Q: What does HSE give for monoclinic Ba₄BrFN₂ (space group No. 12)?
A: The average volume per atom is 26.0 Å3/atom.

Task: estimate the MACE-MPA-0 (machine-learned potential) result for tetragonal MnN (space group No. 87).
Answer: average volume per atom 11.0 Å3/atom

Task: estimate the SevenNet-l3i5 (machine-learned potential) result for L21 Au₂DyIn.
Answer: average volume per atom 21.5 Å3/atom
Measurements on Au2DyIn (Fm-3m) find a volume of 20.40 Å³/atom (diffraction).

Q: What does PET-OMAD-S (machine-learned potential) give for rhombohedral Al₃Mo₂V₂ (space group No. 166)?
A: The average volume per atom is 14.3 Å3/atom.